Compound; Functional; V/N [Å³/atom]; measured
α-Sb5O7I; revPBE+D3; 18; volume 19.20 Å³/atom (diffraction)